GeHfNi (F4̄3m, #216) was studied in DFT-PBE, where its CBM effective mass equals 0.63 m₀.
Within MACE-MPA-0 (machine-learned potential), Ge₆Ta₂W (C222, #21) (under uniaxial strain of -4.5% in the [100] direction) is found to have a strain energy of 31.68 meV per atom and a uniaxial stress σ (positive in tension) of -14.69 GPa.
Within DFT-PBEsol, ordered Ga₀.₅Al₀.₅As (P3m1, #156) (under biaxial strain of +3.6% in the (0001) plane) is found to have a calculated VBM–CBM gap of 0.47 eV.
Within DFT-PBE, a nanosheet of HfMoSe₁₀ is found to have a density of states within about 0.2 eV of the Fermi energy of 0.394 states/eV per atom.
Within DFT (LDA), LaO₆Sc₂Y (Cm, #8) (under uniaxial strain of +2.25% in the [100] direction) is found to have a CBM effective mass of 1.40 m₀.
Within rev-vdW-DF2, GaGe₂SbTe₅ (P3m1, #156) (P = 1 GPa) is found to have a density of states within about 0.2 eV of the Fermi energy of 0.294 states/eV per atom.
Within PET-OMat-S (machine-learned potential), N₂OTi₂ (Cmc2₁, #36) (under uniaxial strain of +2% in the [100] direction) is found to have a mean atomic volume of 16.6 A^3/atom.
GeO (Cmc21) was studied in DFT (r2SCAN), where its calculated VBM–CBM gap equals 2.13 eV.
Within DFT-PBEsol, HfV (Pm3̄m, #221) (remark: not the ground state) is found to have a density of 10.99 g/cm^3, an average nearest-neighbor distance of 2.823 Å, a lattice parameter a of 3.260 Å and an average of the 8 shortest interatomic distances from the Hf site of 2.823 Å.
Within DFT-PBEsol, Cl₉In₅ (R3̄c, #167) (remark: doubtful) is found to have a mh* (harmonic average over directions) of 2.879 m₀.
NaMgSb (P4/nmm) was studied in hybrid DFT (HSE06), where its calculated VBM–CBM gap equals 1.60 eV.
Within DFT-PBEsol, BiLiO₆Sn₂ (R3, #146) (P = 6 GPa) is found to have a volume strain εV of -4.499 %.
Ba3LaBi2 (Immm) was studied in DFT (r2SCAN), where its density of states within about 0.2 eV of the Fermi energy equals 0.835 states/eV per atom.
Within DFT (r2SCAN), Ag₂AlMg (Fm3̄m, #225) is found to have a density of 6.600 g/cm^3, an average nearest-neighbor distance of 2.794 Å, a lattice parameter a of 6.453 Å and an average of the 8 shortest interatomic distances from the Al site of 2.794 Å.
Within SevenNet-0 (machine-learned potential), Pb₃S₂Se (P3̄m1, #164) (under uniaxial strain of +0.75% in the [0001] direction) is found to have a mean atomic volume of 28.1 A^3/atom.
Within DFT-PBEsol, FeNiO₂ (P4/mmm, #123) (under biaxial strain of -2.25% in the (001) plane) is found to have a density of states within about 0.2 eV of the Fermi energy of 1.031 states/eV per atom, an average vF of 1.939 10⁵ m/s, a near-EF spin polarization of -54.94 %, a largest atomic spin magnetic moment of 3.687 Bohr magnetons, a strain energy of 6.023 meV per atom and an average of the two in-plane principal stresses (tension taken as positive) of -4.213 GPa.
A nanosheet of Ga₂Se₂Te was studied in DFT (LDA), where its density of states within about 0.2 eV of the Fermi energy equals 0.286 states/eV per atom.
NbO₄Sc (P4̄m2, #115) (P = 5 GPa) was studied in GW (G0W0@PBE), where its calculated VBM–CBM gap equals 2.94 eV. Measurements on NbO4Sc (monoclinic wolframite-type, P2/c) at ambient pressure find a band gap of 4.8 eV (powder, UV-vis diffuse reflectance).
Within DFT (r2SCAN), CuNb₂Ru (P4/mmm, #123) (under uniaxial strain of -3% in the [001] direction) is found to have a lattice parameter a of 3.046 Å, a c of 6.625 Å, a density of 9.464 g/cm^3, an average nearest-neighbor distance of 2.715 Å, a shortest Cu–X distance (X in the first shell) of 2.714 Å and a maximum distance from Cu to its first-shell neighbors of 3.046 Å.
Mo₄Te₃ (R3̄m, #166) was studied in optB88-vdW (remark: doubtful: it includes the strain energy of another functional's geometry), where its formation energy per atom equals 0.47 eV/atom.
B2CS (R3m) was studied in PET-MAD-S 1.6 (machine-learned potential), where its lowest zone-center optical phonon frequency (negative if imaginary) equals 283.2 cm^-1.
InS (P6₃/mmc, #194) (keeping the InSe lattice) was studied in DFT (LDA), where its mh* (harmonic average over directions) equals 0.159 m₀, its polycrystalline shear modulus in the Voigt-Reuss-Hill approximation equals 8.72 GPa, its Young's modulus (Voigt–Reuss–Hill average) equals 20.15 GPa, its stiffness matrix element C11 equals 58.98 GPa and its stiffness matrix element C12 equals 13.07 GPa.
As₂CCa₂Sc₂ (P6̄m2, #187) (under uniaxial strain of +3.6% in the [0001] direction) was studied in PET-MAD-S 1.6 (machine-learned potential), where its mean atomic volume equals 23.8 A^3/atom.
AsGa₄N₃ (P4̄3m, #215) was studied in DFT (LDA), where its mean atomic volume equals 13.6 A^3/atom.
Within DFT-PBEsol, MoRu (P4/mmm, #123) is found to have a density of states within about 0.2 eV of the Fermi energy of 1.040 states/eV per atom and an average vF of 6.122 10⁵ m/s.
Co₃Pd (Imm2, #44) (ferromagnetic order) was studied in DFT-PBEsol, where its mean atomic volume equals 11.7 A^3/atom.
Mg₂O₄Si (P3̄m1, #164) (under biaxial strain of +3% in the (101̄0) plane) was studied in PET-OMat-S+D3(BJ) (machine-learned potential), where its lowest zone-center optical phonon frequency (negative if imaginary) equals 135.7 cm^-1.
rutile O₂V (P4₂/mnm, #136) (under biaxial strain of -1.2% in the (001) plane) was studied in MACE-MPA-0 (machine-learned potential) (remark: doubtful: it relaxed to a cell whose proportions differ from the given one's by over 8%), where its strain energy equals 2.664 meV per atom and its average of the two in-plane principal stresses (tension taken as positive) equals -3.541 GPa.
Within DFT (LDA), AgCrF3 (I4/mcm) (spins alternating (101) planes) is found to have a magnetic moment per atom of 0.04 μB/atom.
Within DFT-PBEsol, BaHfMgO₆Ti (F4̄3m, #216) is found to have a density of 6.288 g/cm^3, an average nearest-neighbor distance of 2.135 Å, a lattice parameter a of 7.996 Å and an average of the 12 shortest interatomic distances from the Mg site of 2.827 Å.
Within PET-OMat-S (machine-learned potential), wurtzite AlSb (P6₃mc, #186) (P = 0.5 GPa) is found to have a mean atomic volume of 29.9 A^3/atom. Experimentally, AlSb (F-43m) at ambient pressure has a volume of 28.86 Å³/atom (diffraction).
In5P4As (I-4m2) (+1.5% biaxial strain in the (001) plane) was studied in DFT (r2SCAN), where its mean atomic volume equals 26.6 A^3/atom.